Computed values

Ag$_{2}$MgSiSe$_{4}$ (I$\bar{4}$2m, no. 121) was studied in r2SCAN+rVV10, where its average volume per atom equals 24.8 Å^3/atom.
Within r2SCAN+rVV10, Ta$_{3}$Ni$_{5}$Se (P4/nmm, no. 129) is found to have an average volume per atom of 14.0 Å^3/atom.
NpFe$_{2}$Ge$_{2}$ (C2/m, no. 12) was studied in r²SCAN, where its average volume per atom equals 17.2 Å^3/atom.
cesium chloride (CsCl) (Cmmm, no. 65) was studied in PBE, where its average volume per atom equals 76.8 Å^3/atom. When CsCl (Pm-3m) is measured, the volume is 35.04 Å³/atom (diffraction).